Calculated properties

PBEsol run on NbV2TiO8 [Cmm2], +3% shear deformation between [001] and [100] finished: density of states within about 0.4 eV of the Fermi energy = 0.384 states/eV per atom, near-EF spin polarization = 88.14 %, max. atomic spin moment ms = 1.422 Bohr magnetons
PET-OMat-S (machine-learned potential) run on Cr3P [I-42m], -3% biaxial strain in the (110) plane finished: volume = 11.0 Å3/atom
PBE0 run on TiHfCa3O7 [I4mm] finished: calculated band gap = 3.93 eV
Stillinger-Weber (force field) run on Zn3SeTe2 [Imm2] (remark: without LO-TO splitting) finished: highest-frequency Γ mode without LO–TO splitting = 311 1/cm
PBE run on Ni2FeNd2Ge5 [Ibam] finished: volume = 17.4 Å3/atom
PET-OMat-S (machine-learned potential) run on ordered PbS0.5Se0.5, isolated sheet finished: lowest ω_opt(Γ) (< 0 if imaginary) = 32.08 1/cm
PBEsol run on Sc5InN6 [P-3m1] (remark: doubtful: the gap is so narrow that the bands may be inverted) finished: electron effective mass = 0.32 m0
PBE run on MgCdZn2Te4 [Cm], +0.75% biaxial strain in the (001) plane finished: direction-averaged hole mass mh (harmonic mean) = 0.217 m0, strain energy = 0.505 meV/atom, mean in-plane stress (negative in compression) = 0.424 GPa
MACE-MPA-0+D3(BJ) (machine-learned potential) run on chalcopyrite magnesium silicon nitride [I-42d] finished: volume = 10.5 Å3/atom
HSE06 run on calcite-type aluminum orthoborate [R-3c] finished: calculated band gap = 7.93 eV
PET-MAD-S 1.6+D3(BJ) (machine-learned potential) run on ScSbSe2Te [P2/m] finished: bulk modulus B0 = 32 GPa
PET-OMat-S+D3(BJ) (machine-learned potential) run on Ba2ZrSnO6 [P4/mmm], -0.5% biaxial strain in the (001) plane finished: strain energy = 0.734 meV/atom, mean in-plane stress (negative in compression) = -1.607 GPa
PET-OMat-S (machine-learned potential) run on Ni3Sn2In2 [C2/m] finished: G_VRH = 39.86 GPa, E_Hill = 104.5 GPa, Poisson's ratio (Voigt–Reuss–Hill average) = 0.311, polycrystalline P-wave velocity = 4.166 km/s, transverse acoustic velocity vT in polycrystalline form = 2.180 km/s, Debye temperature from elastic constants = 276.1 K
rSCAN run on MoNaS3 [Pm-3m], at 1.5 GPa finished: volume = 20.7 Å3/atom
PBE run on Ti2PbSrO6 [P4/mmm], +1.5% biaxial strain parallel to (001), zero out-of-plane strain (remark: doubtful: the result may have an error that comes from the set-up or the analysis) finished: electron effective mass = 0.67 m0
LDA run on La3Ni2B2N3 [I4/mmm], -2.4% biaxial strain in the (001) plane finished: volume = 13.2 Å3/atom; vs experimental value: unstrained La3Ni2B2N3 (I4/mmm): volume 14.30 Å³/atom (diffraction)